Sn$_{4}$Ge$_{3}$Si$_{5}$ (space group Cm, monoclinic), (010) in-plane biaxial strain of +2% / AM05 / atomic volume: 28.4 Å3/atom
ZnTe (space group F-43m) / PBE / atomic volume: 29.5 Å3/atom; vs expt.: volume = 28.08 Å³/atom (diffraction)
ordered MgSn$_{0.5}$Si$_{0.5}$O$_{3}$ (space group Cm, monoclinic) / PBE / atomic volume: 11.2 Å3/atom
ordered Ga$_{0.5}$Al$_{0.5}$As (space group P3m1, trigonal), at 20 GPa / GFN1-xTB (tight binding) / atomic volume: 18.9 Å3/atom
B2 PdMn / PBE / atomic volume: 15.0 Å3/atom; vs expt.: volume = 15.63 Å³/atom (diffraction)
zirconium(IV) silicate (space group P$\bar{4}$2$_{1}$m, tetragonal) / LAK / atomic volume: 10.3 Å3/atom; vs expt.: ZrSiO4 (I41/amd): volume = 10.94 Å³/atom (diffraction)
keatite (silicon(IV) oxide) (space group P4$_{3}$2$_{1}$2, tetragonal) / SevenNet-l3i5 (machine-learned potential) / atomic volume: 14.6 Å3/atom; vs expt.: volume = 13.22 Å³/atom (293 K, diffraction)
ordered Sn$_{0.125}$Ge$_{0.875}$ (space group Pmm2, orthorhombic) / PBE / atomic volume: 25.4 Å3/atom
AlYLa$_{2}$O$_{6}$ (space group P4/mmm, tetragonal) / r2SCAN / atomic volume: 13.4 Å3/atom
PbZrSrBaO$_{6}$ (space group F$\bar{4}$3m, cubic) / PBEsol / atomic volume: 14.8 Å3/atom
MgZnSc4O8 (space group F-43m) / MACE-MPA-0+D3(BJ) (machine-learned potential) / atomic volume: 12.0 Å3/atom
rock-salt lanthanum monoselenide (space group Fm$\bar{3}$m, cubic) / r2SCAN / atomic volume: 28.4 Å3/atom; vs expt.: volume = 27.60 Å³/atom (diffraction)
InGa$_{2}$SbAs$_{2}$ (space group P3m1, trigonal) / PET-OMAD-S (machine-learned potential) / atomic volume: 26.4 Å3/atom
rhombohedral Pb$_{3}$P$_{2}$O$_{8}$, (11$\bar{2}$0) in-plane biaxial strain of +3% / rev-vdW-DF2 / atomic volume: 14.0 Å3/atom; vs expt.: unstrained Pb3P2O8 (C2/c): volume = 13.94 Å³/atom (298 K, diffraction)
Ag$_{3}$La$_{3}$Si$_{2}$Ge (space group P$\bar{6}$, hexagonal), (0001) in-plane biaxial strain of -1% / r2SCAN / atomic volume: 22.8 Å3/atom
PtK$_{2}$C$_{2}$ (space group P$\bar{3}$m1, trigonal) / PBE / atomic volume: 24.6 Å3/atom